Crystal  Space group  System  lab value  Method  Remark  Result
CsRb2CdF5  Immm  -  -  r²SCAN  -  bulk elastic modulus 37 GPa
indium phosphide  -  -  formation enthalpy -75 kJ/mol (298 K, thermochemical tables)  r2SCAN+SOC  doubtful: it includes the strain energy of another functional's geometry  heat of formation -0.38 eV/atom
strontium nickelate  #62  (0 0 1)-oriented surface, t$_{film}$ = 8.0 Å  -  HISS  -  maximum site-projected spin moment 1.053 Bohr magnetons
Hf$_{2}$Ge  #140  Mg at the Hf position (MgHf), site fraction 1/16  -  HSE06  -  energy of substitution 1.99 eV
Nb2RuAl3  P63/mmc  (10-10) surface, 8.9 Å film  -  MGGAC  -  work function 4.12 eV
L12 Ni$_{3}$Fe  #221  Zr at the Fe position (ZrFe), site fraction 1/8  -  PBEsol  -  energy of substitution -0.87 eV
MgZn$_{2}$SSe$_{2}$  #44  (0 1 0)-oriented surface, t$_{film}$ = 10.0 Å  -  r²SCAN  -  surface energy γ 0.52 J/m²
Ir$_{3}$Pt  #123  -  -  HSE06  -  average DOS within approximately ±0.2 eV of the Fermi level 0.806 states/eV per atom; average electron speed at the Fermi level 6.379 10⁵ m/s
W2Nb2VCr3C6  Pm  -  -  PBEsol  -  average DOS within approximately ±0.4 eV of the Fermi level 0.652 states/eV per atom
Mg$_{4}$Ag$_{3}$Ge  #166  -  -  r²SCAN  -  heat of formation -0.17 eV/atom
orthorhombic silicon diselenide  -  -  SiSe2 (phase not stated): band gap 2.4 eV  HSE06+D3  -  theoretical largest spacing between adjacent energy levels near the Fermi level 2.961 eV; theoretical energy gap between occupied and unoccupied states 2.961 eV
Rb2PdF3Cl  Amm2  (110) surface, 7.1 Å film  -  HSE06  -  surface energy γ 0.18 J/m²
Co$_{4}$Se$_{4}$Br$_{3}$Cl  #1  -  -  SCAN+rVV10  doubtful: it includes the strain energy of another functional's geometry  enthalpy of mixing ΔH$_{mix}$ from the C2/m end members CoSeBr and CoSeCl 1.759 meV/atom
MnAl$_{6}$  #63  Au at the Al position (AuAl) (site 1 of 3), site fraction 1/24  -  HSE06  -  average DOS within approximately ±0.4 eV of the Fermi level 0.247 states/eV per atom
Au4In2SnSb  I4/mmm  Pb substituting for Sn, 1 in 4  -  r²SCAN  -  lattice parameter a 5.679 Å; c-axis lattice parameter 11.48 Å; average nearest-neighbor distance at the 6-coordinate dopant site 2.922 Å; per-atom volume change ΔV/V$_{0}$ 0.690 %
Ag$_{2}$SiTe$_{3}$  #9  (0 1 0)-oriented surface, t$_{film}$ = 19.9 Å  -  r2SCAN+D3(BJ)-ATM  -  theoretical band gap 0.79 eV